Ca-La-In compound CaLa3In2 [P4/mmm, no. 123], (111) face | DFT-PBEsol | work function φ 3.12 eV
CaAl2S3 (calcium aluminum sulfide) [C2/m, no. 12] | DFT-r2SCAN | net magnetic moment μ 0.00 μB per atom
SiO2 [Immm] | DFT-r2SCAN | formation enthalpy -2.99 eV/atom; vs lab value: SiO2 (α quartz, P3121): formation enthalpy = -911 kJ/mol (298.15 K)
Nb5Te4 (niobium telluride) [I4/m, no. 87] | DFT-r2SCAN | average volume per atom 22.2 Å³/atom; vs lab value: volume = 21.63 Å³/atom (diffraction)